First-principles data

compound	space group	case	observed	theory	remark	highest zone-center phonon frequency [cm⁻¹]
B2 RuTi	Pm-3m, No. 221	at 6 GPa	-	MACE-MPA-0 (machine-learned potential)	without LO-TO splitting	222
orthorhombic NbBiSr2O6	Pmm2, No. 25	-	-	SevenNet-0 (machine-learned potential)	without LO-TO splitting	747
tetragonal SnTl2Ca	P4/mmm, No. 123	-	-	PET-OMAD-S (machine-learned potential)	without LO-TO splitting	160
tetragonal Na4SSe	P4/mmm, No. 123	-1% biaxial strain in the (001) plane	-	r2SCAN+D3(BJ)	without LO-TO splitting	254
B2 RuTa	Pm-3m	-	-	DFT-PBEsol	without LO-TO splitting	144
cubic AlN (aluminium nitride)	F-43m, No. 216	-	AlN (F-43m): highest zone-centre phonon 646 cm⁻¹ (film, infrared spectroscopic ellipsometry)	DFT-PBEsol	without LO-TO splitting	652
trigonal CuAl2	P-3m1, No. 164	+0.5% uniaxial strain along [1-100]	-	EAM (force field)	doubtful: it relaxed to a cell whose proportions differ from the given one's by over 8%; without LO-TO splitting	328
O3-sodium chromium oxide	R-3m, No. 166	-3% uniaxial strain along [1-100]	-	DFT-PBEsol	not the ground state; without LO-TO splitting	561
LiNbO3-type magnesium metasilicate	-	-2.4% uniaxial strain along [1-100], other dimensions held	unstrained MgSiO3 (R-3): highest zone-centre phonon 802 cm⁻¹ (powder, 293 K, Raman spectroscopy)	MACE-MPA-0 (machine-learned potential)	without LO-TO splitting	849
BN	F-43m	-	highest zone-centre phonon 1055 cm⁻¹ (zinc blende, UV Raman)	PET-OMat-S (machine-learned potential)	without LO-TO splitting	1009
Cu4S3Se	P3m1	-	-	PET-OMAD-S (machine-learned potential)	without LO-TO splitting	332
wurtzite AlAs	P63mc	-	AlAs (zinc blende, F-43m): highest zone-centre phonon 363 cm⁻¹ (Raman)	DFT (LDA)	without LO-TO splitting	363
NbTa3Co8	P3m1	-	-	MACE-MPA-0 (machine-learned potential)	without LO-TO splitting	311
trigonal ZrS2 (zirconium disulphide)	P-3m1, No. 164	on the lattice of TiS2	unstrained ZrS2 (1T trigonal (phase I), P-3m1): highest zone-centre phonon 332.7 cm⁻¹ (powder, Raman scattering)	r2SCAN+rVV10	without LO-TO splitting	383
monoclinic NbHfGe2Si2	C2, No. 5	-	-	MACE-MPA-0 (machine-learned potential)	without LO-TO splitting	309
tetragonal ScMgS2I	I-4m2, No. 119	on the lattice of MgScSe2I	-	DFT-PBEsol	without LO-TO splitting	299
hexagonal WP (tungsten monophosphide)	P-6m2, No. 187	-3% biaxial strain in the (0001) plane	-	DFT-PBE	without LO-TO splitting	417
cubic TiHfSrBaO6	F-43m, No. 216	at 5 GPa	-	DFT-PBEsol	without LO-TO splitting	849
NiAs-type SnCu	P63/mmc	-4.5% uniaxial strain along [0001]	-	DFT-PBEsol	without LO-TO splitting	296
1T-PtSe2	P-3m1	-3% biaxial strain in the (0001) plane	-	rev-vdW-DF2	without LO-TO splitting	227
CaH2O2	-	sheet, +1.5% biaxial strain in its plane	-	DFT-PBE	without LO-TO splitting	3787
HgSe	P3221	-	HgSe (F-43m): highest zone-centre phonon 133 cm⁻¹ (90 K, Raman scattering)	DFT-PBE	without LO-TO splitting	220
tetragonal CuMgPCl	P4/mmm, No. 123	-	-	PET-OMat-S (machine-learned potential)	without LO-TO splitting	359
ZrAlB4	Pmmm	+2% biaxial strain in the (001) plane, other dimensions held	-	DFT (LDA)	without LO-TO splitting	935